First-principles data

| formula | symmetry | experimental value | method | remark | result |
|---|---|---|---|---|---|
| cubic Ag₂O | - | - | MACE-MPA-0 (machine-learned potential) | - | shear modulus (Hill average) 3.51 GPa; Young's modulus (Hill average) 10.33 GPa; elastic constant C11 65.05 GPa; elastic constant C12 58.57 GPa; elastic constant C44 3.70 GPa; Poisson's ratio (Hill average) 0.472 |
| orthorhombic Sn₅PbCd₂Se₂Te₆ | Fmmm, No. 69 | - | MACE-MPA-0 (machine-learned potential) | - | shear modulus (Hill average) 18.50 GPa; Young's modulus (Hill average) 48.16 GPa; highest zone-centre vibration of the computed cell 112.0 cm⁻¹; energy of mixing from Pb3CdSeTe3 and Sn3CdSeTe3 in the Pmmm structure -0.614 meV/atom |
| SnGeSTe | R3m | - | GGA-PBE | - | shear modulus (Hill average) 20.59 GPa; Young's modulus (Hill average) 50.96 GPa; elastic constant C11 80.56 GPa; elastic constant C12 22.75 GPa |
| rhombohedral Cd₂AsCl | R3m, No. 160 | - | PET-OMat-S (machine-learned potential) | - | shear modulus (Hill average) 7.88 GPa; Young's modulus (Hill average) 21.33 GPa; elastic constant C11 56.42 GPa; elastic constant C12 37.04 GPa; elastic constant C13 10.65 GPa; elastic constant C33 23.50 GPa |
| zinc-blende Si₀.₅Ge₀.₅ | - | - | optB88-vdW | - | shear modulus (Hill average) 56.15 GPa; Young's modulus (Hill average) 134.2 GPa; Poisson's ratio (Hill average) 0.195; longitudinal speed of sound in a polycrystal 6.229 km/s; transverse speed of sound in a polycrystal 3.833 km/s; elastic Debye temperature 450.2 K |
| monoclinic ordered Al₀.₇₅In₀.₂₅P₀.₅As₀.₂₅Sb₀.₂₅ | Pm, No. 6 | - | PET-OMat-S+D3(BJ) (machine-learned potential) | - | shear modulus (Hill average) 34.27 GPa; Young's modulus (Hill average) 87.81 GPa; highest zone-centre vibration of the computed cell 425.1 cm⁻¹; energy of mixing from In4P2AsSb and Al4P2AsSb in the Pm structure 8.892 meV/atom; Poisson's ratio (Hill average) 0.281; Vickers hardness (empirical estimate) 5.174 GPa |
| Ti3Co3Si2Ge | P-6 | - | MACE-MPA-0 (machine-learned potential) | - | shear modulus (Hill average) 75.17 GPa; Young's modulus (Hill average) 198.8 GPa; highest zone-centre vibration of the computed cell 409.5 cm⁻¹; energy of mixing from TiCoGe and TiCoSi in the P-62m structure 0.140 meV/atom; Poisson's ratio (Hill average) 0.322; longitudinal speed of sound in a polycrystal 6.765 km/s |
| orthorhombic Na₃Pb₂ | Cmmm, No. 65 | - | DFT-LDA | - | shear modulus (Hill average) 8.27 GPa; Young's modulus (Hill average) 21.72 GPa |
| PtNiCu2 | Pmm2 | - | MACE-MPA-0 (machine-learned potential) | - | shear modulus (Hill average) 62.90 GPa; Young's modulus (Hill average) 167.8 GPa; Poisson's ratio (Hill average) 0.334; longitudinal speed of sound in a polycrystal 4.507 km/s; transverse speed of sound in a polycrystal 2.251 km/s; elastic Debye temperature 321.9 K |
| monoclinic SnPbSi₄Ge₆ | Cm, No. 8 | - | GFN1-xTB (tight binding) | - | shear modulus (Hill average) 32.17 GPa; Young's modulus (Hill average) 83.80 GPa; highest zone-centre vibration of the computed cell 339.6 cm⁻¹ |
| rhombohedral Sc₅Ga₃O₁₂ | R3, No. 146 | - | GGA-PBE | - | shear modulus (Hill average) 73.35 GPa; Young's modulus (Hill average) 192.8 GPa; highest zone-centre vibration of the computed cell 656.4 cm⁻¹; energy of mixing from Sc2O3 and Ga2O3 in the R-3c structure 26.79 meV/atom |
| HfZr2N3 | P-3m1 | - | SevenNet-0 (machine-learned potential) | - | shear modulus (Hill average) 97.66 GPa; Young's modulus (Hill average) 261.2 GPa; elastic constant C11 392.5 GPa; elastic constant C12 195.9 GPa; elastic constant C13 217.0 GPa; elastic constant C33 363.6 GPa |
| CuAu-ordered GaAs₀.₅P₀.₅ | - | - | GFN1-xTB (tight binding) | - | shear modulus (Hill average) 32.37 GPa; Young's modulus (Hill average) 82.92 GPa; highest zone-centre vibration of the computed cell 300.2 cm⁻¹; energy of mixing from GaAs and GaP in the F-43m structure -20.54 meV/atom; Poisson's ratio (Hill average) 0.281; longitudinal speed of sound in a polycrystal 4.915 km/s |
| cubic perovskite CsNbO₃ | - | - | DFT-LDA | - | shear modulus (Hill average) 128.2 GPa; Young's modulus (Hill average) 316.2 GPa; elastic constant C11 392.9 GPa; elastic constant C12 99.69 GPa; elastic constant C44 117.2 GPa; Poisson's ratio (Hill average) 0.233 |
| orthorhombic Cd₂MnS₃ | Imm2, No. 44 | - | MACE-MPA-0 (machine-learned potential) | - | shear modulus (Hill average) 14.42 GPa; Young's modulus (Hill average) 39.57 GPa |
| In3Al3P2Sb4 | P3m1 | - | GGA-PBE | doubtful | shear modulus (Hill average) 19.22 GPa; Young's modulus (Hill average) 50.89 GPa; elastic constant C11 71.74 GPa; elastic constant C12 44.05 GPa; elastic constant C13 25.92 GPa; elastic constant C33 97.78 GPa |
| monoclinic ordered MgBr₁.₅Cl₀.₅ | Cm, No. 8 | - | PBE+D3(BJ) | - | shear modulus (Hill average) 11.56 GPa; Young's modulus (Hill average) 29.18 GPa; highest zone-centre vibration of the computed cell 316.4 cm⁻¹; energy of mixing from MgBr2 and MgCl2 in the P-3m1 structure 5.784 meV/atom; Poisson's ratio (Hill average) 0.262 |
| monoclinic AlInGa₄As₆ | Cm, No. 8 | - | SevenNet-0+D3(BJ) (machine-learned potential) | - | shear modulus (Hill average) 24.92 GPa; Young's modulus (Hill average) 66.03 GPa; highest zone-centre vibration of the computed cell 307.2 cm⁻¹; energy of mixing from InGa2As3 and AlGa2As3 in the Imm2 structure 1.781 meV/atom |
| NbTi3C4 | R-3m | Ti0.75Nb0.25C (alloy, Fm-3m): Young's modulus 497 GPa (nanoindentation) | PET-MAD-S 1.6 (machine-learned potential) | - | shear modulus (Hill average) 176.8 GPa; Young's modulus (Hill average) 428.3 GPa; elastic constant C11 481.1 GPa; elastic constant C12 126.2 GPa; elastic constant C13 140.4 GPa; elastic constant C33 447.8 GPa |
| monoclinic Ru₅Rh₂ | C2/m, No. 12 | - | PET-OMat-S (machine-learned potential) | - | shear modulus (Hill average) 170.8 GPa; Young's modulus (Hill average) 426.1 GPa; Poisson's ratio (Hill average) 0.247; longitudinal speed of sound in a polycrystal 6.467 km/s; transverse speed of sound in a polycrystal 3.747 km/s; elastic Debye temperature 515.3 K |
| Cs2Li2Br3Cl | P4mm | - | PET-OMat-S (machine-learned potential) | - | shear modulus (Hill average) 5.55 GPa; Young's modulus (Hill average) 14.74 GPa; highest zone-centre vibration of the computed cell 363.2 cm⁻¹; energy of mixing from CsLiBr2 and CsLiCl2 in the P4/nmm structure 6.573 meV/atom; Poisson's ratio (Hill average) 0.327 |
| monoclinic TiW₂NiGe₈ | Pm, No. 6 | - | PET-OMat-S (machine-learned potential) | - | shear modulus (Hill average) 67.12 GPa; Young's modulus (Hill average) 168.4 GPa; highest zone-centre vibration of the computed cell 295.2 cm⁻¹; Poisson's ratio (Hill average) 0.255; longitudinal speed of sound in a polycrystal 4.772 km/s; transverse speed of sound in a polycrystal 2.738 km/s |
| diamond cubic Si | - | shear modulus 66.6 GPa (isotropic aggregate from single-crystal elastic constants), Young's modulus 179 GPa (single crystal, 298 K, whisker), C11 165.7 GPa (cubic, single crystal), C12 63 GPa (single crystal), C44 79.56 GPa (cubic, single crystal), Poisson's ratio 0.28 (298 K) | GGA-PBEsol | - | shear modulus (Hill average) 61.23 GPa; Young's modulus (Hill average) 150.8 GPa; elastic constant C11 156.2 GPa; elastic constant C12 62.36 GPa; elastic constant C44 73.17 GPa; Poisson's ratio (Hill average) 0.232 |
| InGaScAlO6 | R3 | - | MACE-MPA-0 (machine-learned potential) | - | shear modulus (Hill average) 84.12 GPa; Young's modulus (Hill average) 219.1 GPa; elastic constant C11 322.9 GPa; elastic constant C12 150.2 GPa; elastic constant C13 114.9 GPa; elastic constant C33 272.4 GPa |